Simulation summary

[vdW-DF-C09] D022 tantalum trialuminide (I4/mmm), at a pressure of 4 GPa: volume = 15 A^3/atom; vs measured: TaAl3 (I4/mmm) at ambient pressure: volume = 15.75 Å³/atom (293 K, diffraction)
[GFN1-xTB (tight binding)] In4P3As (Amm2): volume = 27 A^3/atom
[PBE+U] AlVO₃ (R3c), spin-polarized, FM: volume = 10 A^3/atom
[DFT (PBEsol)] Co₃Mn (Pmmm) (remark: doubtful): volume = 10 A^3/atom
[PET-MAD-S 1.6 (machine-learned potential)] In3NPAs (P3m1): volume = 23 A^3/atom
[Stillinger-Weber (force field)] HgCd₇S₈ (Cm), biaxially strained by +1% in the (010) plane: volume = 25 A^3/atom
[DFT (PBE)] SrC2-II (C2/c): volume = 20 A^3/atom; vs measured: volume = 19.25 Å³/atom (diffraction)
[DFT (PBEsol)] ScPb2SbO6 (P4/mmm), -1% uniaxial strain along [110]: volume = 13 A^3/atom